Calculated properties

PBEsol run on YLu2Ag3 in P4/mmm finished: cell volume per atom = 22.0 Å³/atom
SevenNet-l3i5 (machine-learned potential) run on rhombohedral MnAl2TiO6 in R3, no. 146, (0001) plane strained biaxially by +1% (remark: not the ground state) finished: cell volume per atom = 10.0 Å³/atom
r2SCAN run on rhombohedral BaMnS2O8 in R-3, no. 148 finished: cell volume per atom = 13.0 Å³/atom
PBEsol run on orthorhombic SrPd5Ge2 in Immm, no. 71, pressurized to 3 GPa finished: cell volume per atom = 17.0 Å³/atom
r2SCAN+rVV10 run on hexagonal GeAt2 in P63mc, no. 186 finished: cell volume per atom = 38.0 Å³/atom
HSE06 run on cubic RePd12 in Im-3, no. 204 finished: cell volume per atom = 15.4 Å³/atom
SevenNet-l3i5 (machine-learned potential) run on hexagonal CaGaIn in P63/mmc, no. 194 finished: cell volume per atom = 25.2 Å³/atom
SCAN+rVV10 run on monoclinic Be2Si2P3Sb in C2, no. 5 finished: cell volume per atom = 18.2 Å³/atom
r2SCAN run on monoclinic Cu2SiSe3 in Cm, no. 8, Cm ordering finished: cell volume per atom = 20.9 Å³/atom
r2SCAN run on TiSe in Pnma finished: cell volume per atom = 17.6 Å³/atom; vs experiment: volume 17.56 Å³/atom (diffraction)
AM05 run on güggenite (MgCu2O3) finished: cell volume per atom = 9.9 Å³/atom; vs experiment: volume 9.94 Å³/atom (diffraction)
MACE-MPA-0 (machine-learned potential) run on tetragonal ordered GaAs0.875Sb0.125 in I-42m, no. 121 finished: cell volume per atom = 24.4 Å³/atom
PET-OMat-S (machine-learned potential) run on tetragonal MgLuAg2 in P4/mmm, no. 123 finished: cell volume per atom = 20.7 Å³/atom
r2SCAN run on tetragonal FeMnPt4Ni4 in P4mm, no. 99 (remark: not the ground state) finished: cell volume per atom = 13.1 Å³/atom
r2SCAN run on In6PBi2Sb3 in Cm, +3% uniaxial strain along [001] finished: cell volume per atom = 35.0 Å³/atom
PBEsol run on CaAu2Sn7 in I4/mmm finished: cell volume per atom = 25.6 Å³/atom